formula, symmetry, system, functional, remark, result, experiment
Zr2N2O, I4/mmm, +1% biaxial strain in the (100) plane, GGA-PBEsol, doubtful, hole effective mass (harmonic mean over directions) 0.755 m0, -
Fe2Si, P-3m1, "ε_[0001] = -1.6%, uniaxial", OFR2, -, total magnetic moment per atom 0.67 μB/atom, -
Sn2Si5C, I-4, "+3.6% biaxial strain in (001), no Poisson relaxation", GFN1-xTB (tight binding), -, strain energy per atom 34.16 meV/atom; mean in-plane stress σ∥ (positive = tensile) 6.955 GPa, -
beta-HgS, -, "ε_[111] = -2.4%, uniaxial", PET-OMat-S+D3(BJ) (machine-learned potential), -, average volume per atom 25.7 Å^3/atom, unstrained HgS (F-43m): volume 25.05 Å³/atom (diffraction)
SrCaB4C4, P4/mcc, -, HSE, -, crystal density 3.229 g/cm3; average nearest-neighbour interatomic distance 1.788 angstrom; cell parameter a 5.364 angstrom; c 7.826 angstrom, -
La3CuTiSe7, P63, -, r²SCAN, -, ΔEf -1.84 eV per atom, -
HfSn2PtS8, P2/m, -, rev-vdW-DF2, -, calculated Eg (direct) 0.944 eV, -
CdCuZn2O4, P2/m, -, MACE-MPA-0 (machine-learned potential), -, ΔEf -1.09 eV per atom, -
Sc4CSeS2, P-1, "+2.4% biaxial strain in (001), no Poisson relaxation", HSE, -, calculated energy band gap 0.00 eV, -
Ba2Sr2SiGeS8, Pm, -, GGA-PBEsol, -, ΔEf -1.58 eV per atom, -
Ta3HfO8, I4/mmm, -, r2SCAN+D3(BJ)-ATM, -, density of electronic states g(E) within roughly 0.4 eV on either side of the Fermi level 0.925 states/eV per atom, -
IrSbTe, P21/c, -, r²SCAN, doubtful: the gap is so narrow that the bands may be crossed or inverted, calculated Eg (direct) 0.677 eV, -
YSc2In3N6, Cm, -, LDA, -, calculated Eg (direct) 1.105 eV, -
FeRh2Al, P4/mmm, -, SCAN+rVV10, doubtful: it includes the strain energy of another functional's geometry, ΔEf -0.79 eV per atom, -
Ti3Al, P63/mmc, -, PBEsol+DMFT, -, largest persistent d-electron local moment in the paramagnet 0.161 Bohr magnetons; maximum equal-time d-shell moment 1.672 Bohr magnetons; quasiparticle mass enhancement 1.227, -
monoclinic BaBiO3, C2/m, "ε_[001] = +1.5%, uniaxial", LDA, -, average volume per atom 16.4 Å^3/atom, unstrained BaBiO3 (C2/m): volume 16.35 Å³/atom (diffraction)
hexagonal FeGe, -, "ε_[0001] = +1.5%, uniaxial", r²SCAN, -, mean strain normal to the load axis -0.194 %, -
Sc2Pd3ZnSi4, P-4m2, on the lattice of Y2Pd3ZnSi4, HISS, -, calculated energy band gap 0.00 eV, -
Ti2Se, P63/mmc, -, optPBE-vdW, -, density of electronic states g(E) within roughly 0.2 eV on either side of the Fermi level 0.712 states/eV per atom, -
Ti3Mo4, I4/mmm, at 5 GPa, r²SCAN, -, change in cell volume -2.604 %, -
Cs2InCl5, P4/mmm, -, SevenNet-l3i5 (machine-learned potential), without LO-TO splitting, highest phonon wavenumber at q = 0 (without LO–TO splitting) 251 cm^-1, -
C2H6Cd, P21/c, at 2 GPa, rVV10, -, average volume per atom 9.1 Å^3/atom, "C2H6Cd (P21/c) at ambient pressure: volume 11.16 Å³/atom (150 K, diffraction)"
C6HF5O, Cc, -2% uniaxial strain along [100], HSE06+D3(BJ), doubtful: the cell isn't fully relaxed, calculated energy band gap 4.33 eV, -
Sc2Ni2Ge3, Cmcm, -1% (001) biaxial strain, r²SCAN, -, cell parameter a 3.895 angstrom; cell parameter along the b axis 16.86 angstrom; c 6.608 angstrom; crystal density 6.508 g/cm3; average nearest-neighbour interatomic distance 2.468 angstrom; shortest Ni–neighbor distance in the first coordination shell 2.330 angstrom, -
CuNi4Al5, P3m1, pressure: 2 GPa, r2SCAN+rVV10, -, average volume per atom 12.4 Å^3/atom, -
Mg2ScAg, I4/mmm, -, PET-OMat-S (machine-learned potential), -, Hill shear modulus 21.89 GPa; E_VRH 57.60 GPa; C11 100.7 GPa; C12 18.77 GPa; C13 43.61 GPa; C33 59.37 GPa, -
K2PdH6, Fm-3m, -, SOGGA, -, average electron effective mass 0.58 m0, -
NbNi7, P-6m2, -, LDA, doubtful: it includes the strain energy of another functional's geometry, ΔEf -0.13 eV per atom, -
Fe8Co4SnGe3, P-43m, -, r2SCAN-L, -, density of electronic states g(E) within roughly 0.4 eV on either side of the Fermi level 0.648 states/eV per atom; spin polarisation near the Fermi level -15.60 %; maximum local spin moment 2.721 Bohr magnetons, -
Sr2MgS3, P-3m1, -, WC, -, average volume per atom 23.6 Å^3/atom, -
VFe6Ir, P4/mmm, -, SevenNet-0 (machine-learned potential), -, C44 90.06 GPa; ν_VRH 0.414; longitudinal wave speed cL in a polycrystal 4.896 km/s; isotropic aggregate VS 1.879 km/s; Debye temperature (elastic) 276.7 K, -
Sn2TeO5, P-421c, -, GGA-PBEsol, without LO-TO splitting, highest phonon wavenumber at q = 0 (without LO–TO splitting) 723 cm^-1, -